Li2IrReO6 (R3, No. 146), neutral native lithium interstitial (Li_{i}), 40-atom cell | RPBE (remark: doubtful) | net spin moment of the cell: 0.076 μB | largest spin moment on one atom: 0.014 μB
BiSbSe2Te (R3m) | MACE-MPA-0+D3(BJ) (machine-learned potential) (remark: without LO-TO splitting) | highest zone-center phonon frequency: 189 cm-1; vs experimental value: highest zone-centre phonon = 186.6 cm⁻¹ (5 K, polarised Raman scattering)
zinc-blende magnesium selenide(110) (F-43m, No. 216), 12.6 Å film | PBE+D3(BJ)+SOC | calculated band gap: 2.68 eV; vs experimental value: bulk MgSe (zinc blende, F-43m): band gap = 4.05 eV (300 K)
α-ZrSi (Pnma), (100) surface, 13.9 Å film | r2SCAN (remark: doubtful: it includes the strain energy of another functional's geometry) | surface energy: 2.49 J/m2
Sb4Se3Te3 (P1) | r2SCAN0 | calculated widest gap near the Fermi level: 1.261 eV | calculated gap between filled and empty levels: 1.261 eV; vs experimental value: Sb2Se1.5Te1.5 (alloy): optical gap = 0.09 eV (optical properties)
MoWSSe3 (P3m1), neutral S-on-W antisite, 24-atom cell | optB88-vdW (remark: doubtful: the moment doesn't fit the electron count, so bands are partly filled on this k-mesh) | net spin moment of the cell: 0.619 μB | largest spin moment on one atom: 0.084 μB
GeBi2Te4 (R-3m), sheet, 1 layer | HSE06 | calculated band gap: 1.40 eV; vs experimental value: bulk GeBi2Te4 (R-3m): band gap = 0.2 eV
MgCd2Zn2S5 (R3m), Te substituting for S (site 2 of 5), 1 in 20 | LDA (remark: doubtful: it includes the strain energy of another functional's geometry) | substitution energy: 1.83 eV
PtNiGe2(100) (Pmn2_1, No. 31), 3.6 Å film | PBEsol | work function: 4.96 eV
AlInPAs (Pm, No. 6) | PBE | formation energy: -0.37 eV/atom
Mg2GeSiO6 (R3, No. 146), bismuth substitutional on magnesium (Bi_{Mg}) (site 2 of 2), 1 in 8 | PBE (remark: doubtful: it includes the strain energy of another functional's geometry) | substitution energy: 8.02 eV
Sn3Se2S4, zirconium substitutional on tin (Zr_{Sn}) (site 1 of 2) in a sheet, 1 in 12 | PBE0@PBE | calculated widest gap near the Fermi level: 2.536 eV | calculated gap between filled and empty levels: 2.536 eV
PdNi3GeSi (P2_1/m, No. 11) | MACE-MPA-0 (machine-learned potential) | shear modulus (Hill average): 47.13 GPa | Young's modulus (Hill average): 129.4 GPa
ordered Ga0.5Al0.5P (R3m, No. 160), arsenic substitutional on phosphorus (As_{P}) (next to 3 Al and 1 P), 1 in 14 | PBE+D3 (remark: doubtful: it includes the strain energy of another functional's geometry) | substitution energy: 0.38 eV
HfTa2Mo2C5 (C2/m, No. 12) | PBE | shortest distance between two atoms: 2.151 Å
MnP-type nickel germanide(100), 5.3 Å film | PBEsol | work function: 4.52 eV